First-principles data

According to r2SCAN+rVV10, scheelite-type lead tungstate has a m_h* along the heaviest direction of 3.66 m_0, a vertical energy spacing from the valence band edge to the next band below of 0.59 eV, a minimum interband spacing to the next-higher band over near-edge electron states of 0.37 eV and a minimum energy spacing between the highest and second-highest valence bands near the band edge of 0.17 eV.
At the r2SCAN level, ZnTe containing 10^19.86 As atoms/cm³, grown at 1000 °C and anion richness 0.5 (0 = anion-poor, 1 = anion-rich) shows a common logarithm of the number of holes per cubic centimeter of 19.86, a log10 of the compensating charge concentration in cm⁻³ of 14.26, a log₁₀(solubility/cm⁻³) of 20.23 and a dopant supersaturation of -0.208 eV.
According to hybrid DFT (HSE06), Ca1 Se2 Sn1 (space group R-3m) has a theoretical VBM–CBM gap of 1.45 eV.
Experiment gives SrTiO3 (Pm-3m) a volume of 11.91 Å³/atom (diffraction). According to DFT (r2SCAN), SrTiO3 (space group R-3c) has a V/N of 11.9 A^3/atom.
According to PBEsol, SiC: 4H-SiC with 1 C, 1 N and 1 O added, and 2 Si removed, structure 1d9994 has a total energy change from the initial state of -0.40 eV.
According to r2SCAN+rVV10, H2 Hf1 O6 P2 (space group P2₁/c) has a V/N of 12.5 A^3/atom.
At the HSE (32% exact exchange) level, the Sn center in Al₃₆Ga₁₂N₄₈ at +1% lattice strain shows an energy of formation from the unstrained binaries of 6 meV per cation.
At the DFT (r2SCAN) level, the (041) surface of Mg3 Pd1 Pt4 (space group Pbam) shows an electron work function of 4.55 eV.
According to hybrid DFT (HSE06), ZrBrCl (space group P-3m1) has a theoretical direct gap E_g^dir of 1.95 eV.
In the lab, Cu0.5Al2.5S4 (alloy, spinel, Fd-3m) shows a density of 3.06 g/cm³ (X-ray density). According to r2SCAN+rVV10, spinel CuAl₅S₈ has a mass per unit volume of 3.09 g/cm^3, an E_compound − E_competing phases of -18 meV per atom and a cohesive energy of the solid of 4.58 eV/atom.
At the DFT (r2SCAN) level, Al3 Ni4 Si5 (space group P-43m) shows a V/N of 13.5 A^3/atom.
According to DFT (r2SCAN), La3 Ru1 (space group Pnma) has a magnetic moment per atom of 0.00 μB per atom.
According to DFT (r2SCAN), Hf1 Zn1 (space group Pm-3m) has a magnetic moment per atom of 0.00 μB per atom.
According to PBEsol, the defect complex formed in monoclinic HfO₂ by removing 1 Hf and inserting 1 F, 3 O and 1 Si (−1 charge state, configuration 612856) has a total energy change from the initial state of -2.63 eV.
According to PBEsol, Ge: germanium with 1 B and 1 N added, and 3 Ge removed, in charge state −1, structure e9499f has a total energy change from the initial state of -0.49 eV.
According to HSE (33% exact exchange) defect energies in mass action, GaAs containing 10^19 Be atoms/cm³, grown at 875 °C and anion richness 0.45 (0 = anion-poor, 1 = anion-rich) (remark: in holes, at the solubility limit) has a log10 doping limit (cm⁻³) of 19.97.
At the DFT (r2SCAN) level, Al1 Cu4 Y1 (space group Cmmm) shows a V/N of 15.1 A^3/atom.
At the r2SCAN level, GaSb with an AlSb content of 12% and zinc doping of 10^19.8 cm⁻³, for a growth temperature of 550 °C and an anion share of 0 shows a common logarithm of the number of holes per cubic centimeter of 19.81, an acceptor depth of 0.0134 eV, a log₁₀(solubility/cm⁻³) of 20.22 and a dopant supersaturation of -0.192 eV.
According to r2SCAN+rVV10, Be1 F5 Tl1 (space group I-4) has a m_h* along the heaviest direction of 41.73 m_0, a vertical energy spacing from the valence band edge to the next band below of 0.32 eV, a minimum interband spacing to the next-higher band over near-edge electron states of 5.00 eV and a minimum energy spacing between the highest and second-highest valence bands near the band edge of 0.19 eV.
According to DFT (r2SCAN), Bi1 Ge1 Rh2 (space group P2₁/c) has a V/N of 17.9 A^3/atom.
According to r2SCAN+rVV10, Ta2SiO7 (space group C2) has a V/N of 12.0 A^3/atom.
In experiments on Ga (orthorhombic, Cmce), the density is 5.9 g/cm³ (293 K) and the cohesive energy is 2.81 eV per atom. At the DFT (r2SCAN) level, gamma-gallium shows a mass per unit volume of 6.34 g/cm^3, an E_compound − E_competing phases of 83 meV per atom, a cohesive energy of the solid of 2.76 eV/atom and a Fermi-level density of states of 0.29 per eV per atom.
According to DFT (r2SCAN), C2 Pt1 U2 (space group I4/mmm) has a maximum atomic magnetic moment μ_max of 1.32 μB, a saturation magnetization of 0.48 T, an unsigned degree of spin polarisation at E_F of 35 % and an E(lowest non-FM order) − E(FM) of 33 meV per magnetic atom.
According to DFT (r2SCAN), Ga1 Zr2 (space group I4/mcm) has an incompressibility of 112 GPa.
At the DFT (r2SCAN) level, Pt3 Ti1 (space group I4/mmm) shows a mass per unit volume of 17.39 g/cm^3, an E_compound − E_competing phases of 42 meV per atom, a cohesive energy of the solid of 6.31 eV/atom and a Fermi-level density of states of 0.50 per eV per atom.
At the hybrid DFT (HSE06) level, MgHgO2 (space group R-3m) shows a theoretical direct gap E_g^dir of 3.65 eV.
According to DFT (r2SCAN), Cu2 Te4 W1 (space group I-42m) has a V/N of 29.3 A^3/atom.
According to r2SCAN+rVV10, Rh1 S1 Sb1 (space group P2₁3) has a magnetic moment per atom of 0.00 μB per atom.
At the the learned potential PET-MAD, at its own relaxed structure and not DFT's level, CaTiS3 (space group R-3) shows a MLIP-relaxed volume of 21.87 A^3/atom, a MLIP formation energy of the MLIP-relaxed structure of -1.804 eV/atom and a ΔE_hull from MLFF-only structural relaxation of 64 meV per atom.
In the lab, CdIn2S4 (Fd-3m) shows a volume of 22.48 Å³/atom (diffraction). At the HSE06+D3 level, cadmium indium sulfide (space group I-4) shows a V/N of 24.7 A^3/atom.
At the r2SCAN+rVV10 level, BaAgAs (space group P4/nmm) shows a mass per unit volume of 6.59 g/cm^3, an E_compound − E_competing phases of 119 meV per atom, a cohesive energy of the solid of 3.65 eV/atom and a Fermi-level density of states of 0.02 per eV per atom.
At the DFT (PBE) level, CaBe2Ge2-type LaNi₂As₂ shows a mass per unit volume of 7.80 g/cm^3, an E_compound − E_competing phases of -58 meV per atom, a cohesive energy of the solid of 4.81 eV/atom and a Fermi-level density of states of 0.41 per eV per atom.